DFT results

MACE-MPA-0 (machine-learned potential) gives KNbO2S [P4mm] a mean atomic volume of 19.5 Å³ per atom.
LDA gives MnCo2 [Fd-3m] a net magnetic moment μ of 1.90 μ_B/atom.
vdW-DF predicts that LaAgZn [P-6m2] has a mean atomic volume of 25.3 Å³ per atom.
PBE+D3(BJ) predicts that SbSI (antimony sulphoiodide) [Pnma] has a mean atomic volume of 28.8 Å³ per atom. In experiments on it, the volume is 29.73 Å³/atom (diffraction).